Simulation summary

- BaMg2O3 in Immm, (100) face, film 8.9 angstroms in thickness: GGA-PBEsol theoretical energy gap 2.34 eV
- Mg4Sn3Zn in P4/mmm, (110) face, film 11.3 angstroms in thickness: HSE work function φ 3.92 eV
- In4GaP3As2 in Imm2, (100) surface, 4.1 Å film: HSE E_vac − E_CBM 3.41 eV
- BNi6Y2 in Fm-3m, (111) face, film 17.8 angstroms in thickness: GGA-PBEsol (remark: doubtful: the average over energy may be far from the value at the Fermi level itself, and can even change the other way) density of states within about 0.2 eV of the Fermi energy 0.536 states/eV per atom
- Au3Y4Zn in P4/mmm, (110) face, film 10.1 angstroms in thickness: GGA-PBEsol density of states within about 0.2 eV of the Fermi energy 0.805 states/eV per atom
- FeGeSc2Si in C2/m: vdW-DF3-opt2 density of states within about 0.4 eV of the Fermi energy 0.678 states/eV per atom
- CaPtAl in Pbcm, (010) surface, 11.3 Å film: BEEF-vdW (remark: doubtful: it includes the strain energy of another functional's geometry) γ_surf 1.22 J/m^2
- Co3Pd in I4/mmm: r2SCAN+rVV10 density of states within about 0.2 eV of the Fermi energy 0.681 states/eV per atom, ⟨vF⟩ 4.227 10⁵ m/s, electron spin polarization in an energy window around EF -62.76 %, largest local spin magnetic moment μ_spin 2.077 Bohr magnetons
- Fe7Ir in I4/mmm, (100) face, film 8.0 angstroms in thickness: HSE work function φ 4.79 eV
- GaSrZn in Imm2, (010) face, film 11.3 angstroms in thickness: HISS theoretical energy gap 0.00 eV
- AlLa in Cmcm: GGA-PBEsol density of states within about 0.4 eV of the Fermi energy 0.684 states/eV per atom
- AgGaLa4 in P4/mcc, V_{La}^0 defect, 24 atoms per supercell, pure elements as reference: GGA-PBEsol formation enthalpy 1.79 eV
- Sc6PtBi2 in P31m, neutral Pt-on-Bi antisite, 27-atom cell, from the pure elements: optB88-vdW (remark: doubtful: it includes the strain energy of another functional's geometry) formation enthalpy -0.93 eV
- Ni2PtSi3 in R3m, (11-20) face, film 3.7 angstroms in thickness: r2SCAN+rVV10 (remark: doubtful: it includes the strain energy of another functional's geometry) γ_surf 1.68 J/m^2
- Sc4C3 in I-43d: HSEsol theoretical largest gap near EF 1.000 eV, theoretical electronic gap between occupied and empty levels 1.000 eV
- Mo3Zn in Pm-3n, V substituting for Mo, 1 in 24: r2SCAN+rVV10 density of states within about 0.4 eV of the Fermi energy 0.710 states/eV per atom
- CoGeO3 in C2/c: r²SCAN cell parameter a 9.678 angstrom, lattice constant b 9.022 angstrom, lattice parameter c 5.144 angstrom; vs measured: a = 9.662, b = 8.993, c = 5.17 Å (monoclinic pyroxene, 300 K, powder XRD, on the paper's own axes)
- Ca2GeNi2, thin film exposing the (100) face, ~9 Å thick, indexed on the ordered crystal's axes: GGA-PBEsol (remark: doubtful) density of states within about 0.2 eV of the Fermi energy 0.622 states/eV per atom
- Al4Ca3Sn2 in P31m: GGA-PBEsol density of states within about 0.4 eV of the Fermi energy 0.341 states/eV per atom
- GaIn3S8Sr2 in P222: HSE theoretical energy gap 3.52 eV
- Nb2VCN2 in Pm, B substituting for C (site 1 of 2), 1 in 4: r²SCAN density of states within about 0.4 eV of the Fermi energy 0.563 states/eV per atom
- CdHg2Se6Zn3 in Pmm2: r²SCAN mean atomic volume 25.9 Å^3/atom
- AgAuO16P4Rh2 in C2/m: r²SCAN (remark: doubtful: the cell and its end members may not have kept one structure) ΔE_mix vs. C2/m RhAgP2O8 and C2/m RhAuP2O8 -0.739 meV atom⁻¹
- In5Pt in I4/mcm, (100) face, film 3.5 angstroms in thickness: r²SCAN density of states within about 0.2 eV of the Fermi energy 0.538 states/eV per atom